DFT results

W₃Al (Pm3̄n, #223) | DFT (r2SCAN) | calculated band gap 0.00 eV
ordered CaAs₀.₅P₃.₅ (P1, #1) | PET-OMAD-S (machine-learned potential) | volume 22.9 Å³/atom
Pt₅ZnAl₂ (Cmmm, #65) | DFT (LDA) (remark: doubtful: it includes the strain energy of another functional's geometry) | energy of formation -0.79 eV/atom
Rb₂AlF₆ (P3̄m1, #164) | DFT (PBEsol) | elastic constant C33 33.25 GPa | elastic constant C44 10.31 GPa | Poisson's ratio (Hill average) 0.311 | longitudinal speed of sound in a polycrystal 3.314 km/s | transverse speed of sound in a polycrystal 1.737 km/s | elastic Debye temperature 231.8 K
SrMg₂Pd (R3m, #160) | SevenNet-l3i5 (machine-learned potential) | bulk modulus 33 GPa
CaAs₂ (P2₁/m, #11) | DFT (r2SCAN) | volume 23.1 Å³/atom
Sc₂ZrZn₃ (P4/mmm, #123) | DFT (r2SCAN) | density of states within about 0.2 eV of the Fermi level 0.800 states/eV per atom | Drude plasma energy (mean over directions) 3.127 eV | Drude plasma energy (in the basal plane) 3.399 eV | Drude plasma energy (along c) 2.497 eV | resistivity times mean free path, ρλ (mean over directions) 17.71 10⁻¹⁶ Ω m² | resistivity times mean free path, ρλ (in the basal plane) 15.59 10⁻¹⁶ Ω m²
ordered Cd₀.₁₂₅Hg₀.₅Zn₀.₃₇₅S (R3m, #160) | r2SCAN+D3(BJ) | hole mass (harmonic mean over directions) 0.288 m_e
Li3AsSe4 (P-43m) | SCAN+rVV10 | mean electron mass 0.27 m_e
ordered Ta₁.₅Nb₀.₅GaB (Cm, #8) | DFT (PBEsol) | energy of formation -0.48 eV/atom
ErPtP (F4̄3m, #216) | DFT (PBEsol) | net moment 0.94 μB/atom
Ge₄O₂SBr₂ (C2/m, #12) | DFT (r2SCAN) | mean electron mass 0.39 m_e
CdTlGaSe₂Te₂ (C2, #5), on the lattice of CdInGaSe2Te2 | DFT (PBEsol) | calculated band gap 0.42 eV
ordered VNbMo₀.₅W₀.₅P₃ (R3, #146) | DFT (r2SCAN) | density of states within about 0.4 eV of the Fermi level 0.450 states/eV per atom | highest zone-centre vibration of the computed cell 440.3 cm⁻¹ | energy of mixing from VNbMoP3 and VNbWP3 in the R3 structure -0.388 meV/atom
ordered Ba₀.₅Ca₀.₅SnTe₂ (P2/m, #10) | DFT (r2SCAN) | calculated smallest direct gap 1.298 eV
TiS (P63/mmc), -0.8% biaxial strain in the (10-10) plane | HISS | mean Fermi velocity 3.596 10⁵ m/s | energy relative to the unstrained cell 0.205 meV/atom | mean in-plane stress, positive in tension -1.447 GPa
Zr₃Zn (Pm3̄n, #223) | r2SCAN-L | volume 20.7 Å³/atom
Ga4P3Sb (P-43m) | PBEsol+D3 | volume 22.1 Å³/atom
ordered Ta₂.₅Nb₀.₅N₅ (Amm2, #38) | DFT (r2SCAN) | mean electron mass 0.65 m_e
Mg₂ZnN₂ (C2/m, #12) | DFT (r2SCAN) | volume 13.3 Å³/atom
B₂AsSb (R3m, #160), +0.8% biaxial strain in the (0001) plane | TM | calculated smallest direct gap 1.383 eV
NH₄I (Imm2, #44) | HSE06+BSE (remark: doubtful: the result may have an error that comes from the set-up or the analysis) | energy of the lowest bright exciton 7.299 eV | refractive index at 589 nm with excitons 1.645; vs experiment: NH4I (Fm-3m): refractive index = 1.703 (at 589 nm, 293 K)
PdSe2Cl6 (P-1), at 4 GPa | r2SCAN+D3(BJ) | lattice constant a 3.906 Å | lattice constant b 6.761 Å | lattice constant c 8.105 Å | density 3.901 g/cm³ | mean distance to the nearest neighbour 2.208 Å | mean distance from the Cl site to its first shell of neighbours 2.212 Å
hcp iron (P6₃/mmc, #194), +0.75% biaxial strain in the (11-20) plane | PET-OMat-S (machine-learned potential) | volume 10.3 Å³/atom; vs experiment: unstrained Fe (Im-3m): volume = 11.73 Å³/atom (diffraction)
SnMn₂S₆ (P3̄m1, #164), on the lattice of TiMn2S6 | hybrid DFT (HSE06) | net moment 0.67 μB/atom
Au2S (Pn-3m) | DD-r2SCANH | calculated smallest direct gap 3.255 eV
WMo₂C₃ (Amm2, #38) | PET-OMat-S (machine-learned potential) | volume 10.5 Å³/atom
lithium zinc nitride (F4̄3m, #216) | PET-OMat-S+D3(BJ) (machine-learned potential) | volume 9.5 Å³/atom; vs experiment: volume = 9.67 Å³/atom (diffraction)
α-ThSi2-type lanthanum digermanide (I4₁/amd, #141) | DFT (r2SCAN) | density of states within about 0.2 eV of the Fermi level 0.371 states/eV per atom
β-zirconium monosilicide | DFT (LDA) (remark: doubtful: it includes the strain energy of another functional's geometry) | energy of formation -1.01 eV/atom; vs experiment: ZrSi (phase not stated): formation enthalpy = -154.81 kJ/mol (298 K)
Cr₄Mg (I4/m, #87) | RPA@r2SCAN | energy of formation 0.30 eV/atom
ordered CdS₀.₂₅Se₀.₇₅ (Pmmm, #47) | DFT (PBEsol) | energy of formation -0.49 eV/atom